First-principles data

formula  symmetry  system  method  remark  result  experiment
Ga2AsSb  #156  neutral Cu_i center, 36-atom simulation cell  optB88-vdW  -  electronic density of states near the Fermi level (within about 0.4 eV) 0.164 states/eV per atom  -
orthorhombic palladium monosilicide  -  Al_Si center, 1-in-16 replacement  DFT (r2SCAN)  -  electronic density of states near the Fermi level (within about 0.4 eV) 0.243 states/eV per atom  -
P-Ti3AlC  -  neutral V_C center, 35-atom simulation cell  DFT (PBEsol)  -  electronic density of states near the Fermi level (within about 0.4 eV) 0.755 states/eV per atom  -
Si4Ge3Sn  P3m1  -  vdW-DF-cx  -  electronic density of states near the Fermi level (within about 0.4 eV) 0.077 states/eV per atom  -
Ga3P2Sb  #156  Zn_Ga center (next to 4 P), 8.33% Zn doping  DFT (LDA)  -  electronic density of states near the Fermi level (within about 0.4 eV) 0.088 states/eV per atom  -
MgSnAs2  #160  In_Mg center, 1-in-7 replacement  LAK  doubtful  electronic density of states near the Fermi level (within about 0.4 eV) 0.117 states/eV per atom  -
cobalt monoaluminide  #198  -  DFT (r2SCAN)  doubtful: the average over energy may be far from the value at the Fermi level itself, and can even change the other way  electronic density of states near the Fermi level (within about 0.4 eV) 0.766 states/eV per atom  -
AgAl3  #65  Ga_Al center (next to 4 Ag and 8 Al), 1-in-24 replacement  DFT (PBEsol)  -  electronic density of states near the Fermi level (within about 0.4 eV) 0.338 states/eV per atom  -
rutile vanadium(IV) oxide  #136  Cr_V center, 1-in-8 replacement  DFT (PBEsol)  -  electronic density of states near the Fermi level (within about 0.4 eV) 0.503 states/eV per atom; near-E_F spin polarization 70.83 %; total magnetic moment per cell 8.927 μB; max. atomic spin moment m_s 2.009 μB  -
CuMnSb  #119  -  DFT (LDA)  -  electronic density of states near the Fermi level (within about 0.4 eV) 0.566 states/eV per atom; max. atomic spin moment m_s 3.664 μB  CuMnSb (F-43m): ordered moment 3.8 μB (single crystal, for Mn, single-crystal neutron diffraction at low temperature)
TaNbC2  #123  -  DFT (r2SCAN)  -  electronic density of states near the Fermi level (within about 0.4 eV) 0.325 states/eV per atom  -
TaMoS2Se2  #156  neutral V_S center (next to 3 Ta), 24-atom simulation cell  PBE+D3(BJ)  doubtful  electronic density of states near the Fermi level (within about 0.4 eV) 0.330 states/eV per atom  -
WTiO4  #30  -  DFT (PBEsol)  -  electronic density of states near the Fermi level (within about 0.4 eV) 0.635 states/eV per atom  -
Na2CdPb  F-43m  Ga substituting for Cd, 1 in 8  DFT (PBEsol)  -  electronic density of states near the Fermi level (within about 0.4 eV) 0.256 states/eV per atom  -
RuNbO4  #65  -  DFT (PBEsol)  -  electronic density of states near the Fermi level (within about 0.4 eV) 0.655 states/eV per atom  -
Hf3TiC4  #166  -  DFT (PBE)  -  electronic density of states near the Fermi level (within about 0.4 eV) 0.159 states/eV per atom  -
W4MoN5  #38  S_N center (site 3 of 5), 10% S doping  DFT (r2SCAN)  -  electronic density of states near the Fermi level (within about 0.4 eV) 0.459 states/eV per atom  -
CoPd2Ni  R3m  -  DFT (PBEsol)  -  electronic density of states near the Fermi level (within about 0.4 eV) 1.304 states/eV per atom; near-E_F spin polarization -61.15 %; max. atomic spin moment m_s 1.988 μB  -
HfZrC2  #166  neutral V_C center, 28-atom simulation cell  DFT (PBEsol)  -  electronic density of states near the Fermi level (within about 0.4 eV) 0.199 states/eV per atom  -
NbMoAl10  #148  Zn_Al center (next to 9 Al and 3 Nb), 10% Zn doping  rev-vdW-DF2  -  electronic density of states near the Fermi level (within about 0.4 eV) 0.402 states/eV per atom  -
PtPdSi2  #11  Au_Pd center, ε_biaxial = -3%, strain plane (010) in the ordered-cell basis, doping level 1/8  DFT (PBEsol)  -  electronic density of states near the Fermi level (within about 0.4 eV) 0.247 states/eV per atom  -
BiNb2SbS4  #164  Cl_S center (site 2 of 2), 1-in-16 replacement  DFT (PBE)  doubtful  electronic density of states near the Fermi level (within about 0.4 eV) 0.276 states/eV per atom  -
TaNb2MoAs8  #8  Al_As center (next to 3 Nb and 2 Ta), 12.5% Al doping  DFT (PBE)  -  electronic density of states near the Fermi level (within about 0.4 eV) 0.375 states/eV per atom  -
Zr2CN  R-3m  Hf substituting for Zr, 1 in 14  r²SCAN+rVV10  -  electronic density of states near the Fermi level (within about 0.4 eV) 0.235 states/eV per atom  -